| Crystal | Symmetry | Case | observed | Method | Remark | Result |
|---|---|---|---|---|---|---|
| SnSi$_{2}$N$_{4}$ | Pm, monoclinic | Cr$_{Si}$ (site 3 of 4), 1 in 8 | - | r²SCAN | - | energy of substitution 2.88 eV |
| hexagonal Ti$_{3}$Sn | - | - | - | HSEsol+SOC | - | DOS near E$_{F}$ (about ±0.4 eV) 0.785 states/eV per atom |
| Pb$_{5}$HgTe$_{6}$ | C2/m, monoclinic | (0 1 0) surface plane, 6.8 Å film | - | r²SCAN | - | conduction band minimum below the vacuum level 4.33 eV |
| cubic perovskite BaZrO$_{3}$ | - | - | band gap 5.0 eV (perovskite, powder, optical spectroscopy) | DSH | - | theoretical largest energy gap near the Fermi level 5.716 eV; theoretical gap between the highest occupied and lowest unoccupied levels 5.716 eV |
| As$_{2}$OSe$_{2}$ | C2/m, monoclinic | - | - | SevenNet-0+D3(BJ) (machine-learned potential) | - | average volume per atom 20.9 Å³/atom |
| ilmenite NiTiO$_{3}$ | - | substitutional vanadium impurity at the Ti site, 1 in 8 | - | optB88-vdW | not the ground state | total spin magnetic moment of the cell 15 Bohr magnetons; max. atomic spin moment m$_{s}$ 1.506 Bohr magnetons |
| YCoGe$_{2}$ | Cmcm, orthorhombic | (1 0 0) surface plane, 8.2 Å film | - | r²SCAN | - | electron work function 3.84 eV |
| Cd$_{5}$ZnSTe$_{5}$ | Pmm2, orthorhombic | neutral V$_{Te}$ (site 2 of 5), 24-atom cell, from the pure elements | - | r²SCAN | - | energy of formation 2.85 eV |
| Cs2IrClBr5 | I4mm | Fe substituting for Ir, 1 in 4 | - | r²SCAN | - | energy of substitution -0.77 eV |
| CeCoSb$_{2}$ | P4/nmm, tetragonal | - | - | GGA-PBEsol | - | net magnetic moment μ 0.20 μ_B/atom |
| CsK$_{2}$Br$_{3}$ | Immm, orthorhombic | neutral V$_{Br}$ (site 2 of 2), 30-atom cell | - | HSE | - | mean outward NN displacement Δr around the defect 0.031 angstrom; displacement d$_{max}$ of the most displaced host atom 0.146 angstrom |
| Lu$_{2}$Si$_{2}$O$_{7}$ | P2$_{1}$/c, monoclinic | - | Lu2Si2O7 (C2/m): optical gap 7.15 eV (10 K, exciton peak in synchrotron VUV luminescence excitation) | HSE | - | theoretical band gap E$_{g}$ 6.65 eV |
| ordered Mg$_{0.125}$Cd$_{0.5}$Zn$_{0.375}$S | P3m1, trigonal | In$_{Zn}$ (site 3 of 3), 16.7% In | - | DD-r2SCANH | doubtful | total spin magnetic moment of the cell 0.250 Bohr magnetons; max. atomic spin moment m$_{s}$ 0.063 Bohr magnetons |
| Lu$_{2}$ZrO$_{5}$ | Cmcm, orthorhombic | (0 0 1) surface plane, 16.1 Å film | - | HISS+SOC | - | ionisation energy 6.04 eV |
| TaPt2 | - | (001) film, about 10 Å thick, with Ag for the outermost Pt | - | LDA | - | theoretical band gap E$_{g}$ 0.00 eV |
| PtTe$_{5}$ | P2/m, monoclinic | - | - | vdW-DF3-opt2 | doubtful: it includes the strain energy of another functional's geometry | formation enthalpy -0.13 eV atom⁻¹ |
| ordered In$_{0.5}$Ga$_{1.5}$NAs | Cmm2, orthorhombic | neutral V$_{Ga}$ (site 2 of 2), 32-atom cell, from the pure elements | - | r2SCAN-L | doubtful: it includes the strain energy of another functional's geometry | energy of formation 0.75 eV |
| Pt$_{5}$Al | Cmmm, orthorhombic | - | - | r²SCAN | - | formation enthalpy -0.49 eV atom⁻¹ |
| In$_{3}$Ga$_{3}$As$_{5}$Sb | Pmm2, orthorhombic | Bi$_{Sb}$, 1 in 4 | - | PET-OMat-S (machine-learned potential) | - | energy of substitution 0.46 eV |
| PtCuAl | - | (110) film, about 8 Å thick, with Ni for the outermost Cu | - | PBEsol+DMFT | - | theoretical band gap E$_{g}$ 0.00 eV |
| chalcopyrite AgAlSe$_{2}$ | - | Bi$_{Ag}$, 1 in 8 | - | revPBE0 | - | theoretical gap between the highest occupied and lowest unoccupied levels 1.661 eV |
| Pt2Cu | - | (001) film, about 11 Å thick | - | vdW-DF3-opt1 | - | electron work function 5.96 eV |
| ordered In$_{0.75}$Ga$_{0.25}$As$_{0.75}$Sb$_{0.25}$ | P1, triclinic | neutral Ga$_{i}$, 32-atom cell | - | HSE | - | theoretical largest energy gap near the Fermi level 0.472 eV; theoretical gap between the highest occupied and lowest unoccupied levels 0.000 eV |
| Sc$_{3}$IrO$_{6}$ | R$\bar{3}$, rhombohedral | Ca$_{Sc}$, 1 in 12 | - | GGA-PBEsol | - | theoretical largest energy gap near the Fermi level 1.953 eV; theoretical gap between the highest occupied and lowest unoccupied levels 0.000 eV |
| ordered InSe$_{0.5}$S$_{0.5}$ | P2/m, monoclinic | (1 0 0) surface plane, 18.5 Å film | - | r²SCAN | doubtful | electron work function 5.39 eV |
| Ba4Ta2O9 | P63/m | Cd substituting for Ta, 1 in 4 | - | GGA-PBEsol | - | total spin magnetic moment of the cell 3 Bohr magnetons; max. atomic spin moment m$_{s}$ 0.560 Bohr magnetons |
| delafossite ScAgO$_{2}$ | R$\bar{3}$m, rhombohedral | (11$\bar{2}$0) surface plane, 6.4 Å film | - | optB88-vdW | - | ionisation energy 5.16 eV |
| VPd | - | (001) film, about 12 Å thick, with Co for the outermost Pd | - | HSE | - | electron work function 4.38 eV |
| Sc$_{6}$As$_{5}$Se | C2/m, monoclinic | neutral Sc$_{i}$, 36-atom cell | - | HSE | - | DOS near E$_{F}$ (about ±0.4 eV) 0.306 states/eV per atom |
| SrPt2B | P3212 | C substituting for B, 1 in 9 | - | r²SCAN | - | DOS near E$_{F}$ (about ±0.4 eV) 0.327 states/eV per atom |
| ordered NbNiGe$_{0.5}$Si$_{0.5}$ | P4mm, tetragonal | neutral He$_{i}$, 24-atom cell | - | GGA-PBEsol | - | DOS near E$_{F}$ (about ±0.4 eV) 0.632 states/eV per atom |
| RbNiBr$_{3}$ | P6$_{3}$/mmc, hexagonal | (10$\bar{1}$0) surface plane, 6.3 Å film | - | GGA-PBEsol | not the ground state | ionisation energy 4.68 eV |